Calculations on Ac2NiTiO6 [R-3, no. 148] with r²SCAN yield a heat of formation of -3.21 eV per atom.

Calculations on Cs2NaMnCl6 [I4/mmm, no. 139] with r²SCAN+U yield a density ρ of 3.29 g/cm³ and an energy relative to competing phases of 2 meV/atom.

With r²SCAN+U, we obtain for FeCrO4(OH) [C2/c, no. 15] a cell volume per atom of 12.4 Å3/atom.

Calculations on LiAlS2 [P212121, no. 19] with HSE yield a calculated minimum direct band gap of 5.09 eV.

Calculations on Lu3YO6 [P21/m] with r²SCAN+rVV10 yield a net magnetization of 0.00 Bohr magnetons per atom.

Calculations on BiGaO3 [P4mm, no. 99] with r²SCAN yield a density ρ of 8.46 g/cm³, an energy relative to competing phases of 35 meV/atom and a cohesive energy per atom of 4.40 eV per atom.

With GGA-PBE, we obtain for MgP4 [P21/c] a density ρ of 2.46 g/cm³, an energy relative to competing phases of -93 meV/atom and a cohesive energy per atom of 3.42 eV per atom. Measurements on MgP4 (P21/c) find a density of 2.56 g/cm³ (CdP4 type, powder, directly measured density).

With r²SCAN+rVV10, we obtain for Tl2MgBr4 [I4/mmm, no. 139] a density ρ of 5.64 g/cm³, an energy relative to competing phases of 50 meV/atom and a cohesive energy per atom of 3.02 eV per atom.

With GGA-PBE, we obtain for LiBeBr3 [Cmc21, no. 36] a heat of formation of -1.22 eV per atom.

Calculations on Na2Ba2Ir2O9 [P-3m1] (transition: Néel) with r²SCAN linear response yield a Curie-Weiss temperature from linear response of -675 K, a linear-response magnon bandwidth W of 73 meV and a magnon velocity from linear response of 39.0 km/s.

With r²SCAN, we obtain for elpasolite Rb2KCoF6 a density ρ of 3.91 g/cm³, an energy relative to competing phases of -34 meV/atom and a cohesive energy per atom of 4.01 eV per atom.

With HSE, we obtain for TlCdF3 [Pm-3m, no. 221] a calculated band gap of 5.46 eV.

Calculations on C2N4TeS [P21] with r²SCAN+D4 yield a net magnetization of 0.00 Bohr magnetons per atom.

With GGA-PBE, we obtain for MnCoSb2 [P-3m1, no. 164] a heat of formation of -0.08 eV per atom.

Calculations on Cs4Bi5Se10 [C2/m, no. 12] with r²SCAN+rVV10 yield a heat of formation of -0.80 eV per atom.

Calculations on RaMn2Bi2 [Pnma, no. 62] with r²SCAN yield a largest atomic magnetic moment of 4.32 Bohr magnetons, a magnetic polarization J of 0.00 T and an E(lowest non-FM order) − E(FM) of -164 meV per magnetic atom.

Calculations on TiVH [P4/nmm, no. 129] (double counting: fixed, kelvin: 600) with PBEsol+DMFT at 600 K with a fixed double counting, paramagnetic yield a DMFT spectral gap in the paramagnetic state of 0.0 eV, a mass renormalisation factor within DMFT of 1.3, a DMFT Sommerfeld coefficient per mole of formula units of 9.2 mJ/(mol K²), a largest long-time local moment (z component, paramagnetic DMFT) of 0.3 Bohr magnetons and a largest unscreened (instantaneous) local moment along one axis within DMFT of 1.93 Bohr magnetons.

With r²SCAN+U, we obtain for NaTlFe2O6 [Pmn21, no. 31] a largest atomic magnetic moment of 3.72 Bohr magnetons, a magnetic polarization J of 0.88 T, an absolute spin polarisation at the Fermi level of 100 % and an E(lowest non-FM order) − E(FM) of 9 meV per magnetic atom.

With r²SCAN, we obtain for Ti2V3P3 [P63/mcm, no. 193] a largest atomic magnetic moment of 1.14 Bohr magnetons, a magnetic polarization J of 0.00 T, an absolute spin polarisation at the Fermi level of 0.0 % and an E(lowest non-FM order) − E(FM) of -18 meV per magnetic atom.

Calculations on Li2Si5B50O18 [P1] with r²SCAN+rVV10 yield a heat of formation of -1.17 eV per atom.

With HSE, we obtain for Na3SbS4 [I-42m] a heat of formation of -0.85 eV per atom.

Calculations on RbCrO2 [P63/mmc, no. 194] with r²SCAN+U yield a density ρ of 5.41 g/cm³ and an energy relative to competing phases of 17 meV/atom.

With r²SCAN, we obtain for CuRhSe2 [P3m1, no. 156] an elastic shear modulus of 26 GPa and a Young's modulus of elasticity of 73 GPa.

Calculations on NbRhSb [P63mc, no. 186] with r²SCAN yield an occupied Rh d-band center of -3.82 eV.

With r²SCAN, we obtain for schreibersite (Fe2NiP) a net magnetization of 1.20 Bohr magnetons per atom.

Calculations on RbRuBr3 [Pm-3m] with r²SCAN+rVV10 yield a cell volume per atom of 28.0 Å3/atom.

Calculations on NbReO6 [P21/m, no. 11] with r²SCAN+rVV10 yield a heat of formation of -2.15 eV per atom.

With HSE, we obtain for Rb2KCu3P2 [R-3m, no. 166] a calculated band gap of 2.10 eV.

Calculations on CsTl [I4/mmm] with GGA-PBE yield a cell volume per atom of 52.9 Å3/atom.

With r²SCAN, we obtain for Li5BiO4 [C2, no. 5] a density ρ of 5.03 g/cm³, an energy relative to competing phases of 82 meV/atom and a cohesive energy per atom of 3.92 eV per atom.

Calculations on Mg2CoO3 [Immm] with r²SCAN+U yield a cell volume per atom of 9.4 Å3/atom.

Calculations on SnO2 [Imm2, no. 44] with r²SCAN yield a clamped-ion permittivity ε∞ computed with the r2SCAN functional of 4.37. In experiments on SnO2 (P42/mnm), the electronic permittivity is 4.05 (average over crystal directions).